compound, symmetry, system, functional, remark, result, lab value
BSi2As, No. 122, -, GGA-PBEsol, -, mean atomic volume 16.2 Å^3/atom, -
PbCdSn2Te4, P2/m, -2.4% uniaxial strain along [001], GGA-PBEsol, -, energy difference ΔE with respect to the unstrained lattice 2.447 meV atom⁻¹; uniaxial stress (tension positive) -1.040 GPa, -
Pb2Sb2O4IBr, No. 6, -, mBEEF, -, directionally averaged hole effective mass (harmonic mean) 1.252 m0, -
magnesium metagermanate, No. 155, -, rigid-ion Morse (force field), -, bulk modulus B 197 GPa, "MgGeO3 (ilmenite, R-3): bulk modulus = 195 GPa (diamond-anvil powder XRD)"
MgSiSe3, No. 148, -, GGA-PBEsol, -, formation enthalpy -0.64 eV/atom, -
gamma-InSe, R3m, +3% shear strain between [1-100] and [0001], rVV10, without LO-TO splitting, highest optical phonon frequency at Γ 211 1/cm, "unstrained InSe (gamma (layered), R3m): highest zone-centre phonon = 227 cm⁻¹ (Raman)"
beta-tin, No. 141, -, SCAN, -, mean atomic volume 27.5 Å^3/atom, "volume = 27.06 Å³/atom (298 K, diffraction)"
WMnAl, No. 107, -, MACE-MPA-0 (machine-learned potential), -, mean atomic volume 13.6 Å^3/atom, -
MgZn5S4Te2, No. 156, -, PET-MAD-S 1.6 (machine-learned potential), -, G_VRH 25.47 GPa; modulus of elasticity (Hill average) 66.88 GPa; c11 98.64 GPa; c12 41.76 GPa; c13 34.15 GPa; c33 119.9 GPa, -
Al2TeSe4, No. 87, -, GGA-PBEsol, -, elastic Debye temperature θ_D 241.6 K, -
FrRb2H3, No. 164, -, r²SCAN, -, mean atomic volume 29.4 Å^3/atom, -
Li2MgCdP2, No. 115, -, PET-MAD-S 1.6+D3(BJ) (machine-learned potential), -, mean atomic volume 17.9 Å^3/atom, -
CaMgTe2, P-4m2, -, PET-OMat-S (machine-learned potential), -, mean atomic volume 39.5 Å^3/atom, -
CaFe2Al3, No. 123, -, GGA-PBEsol, doubtful: it relaxed to a cell whose proportions differ from the given one's by over 8%, magnetization M 0.18 μB/atom, -
Mg2Hg4Se5Te, No. 156, -, DFT-LDA, -, calculated E_gap 0.00 eV, -
zirconium disulfide, No. 186, -1.5% biaxial strain in the (0001) plane, HSE06+D3, -, calculated minimum vertical band gap 2.541 eV; energy difference ΔE with respect to the unstrained lattice 5.679 meV atom⁻¹; average in-plane stress (σ_xx + σ_yy)/2 (tensile > 0) -2.538 GPa, -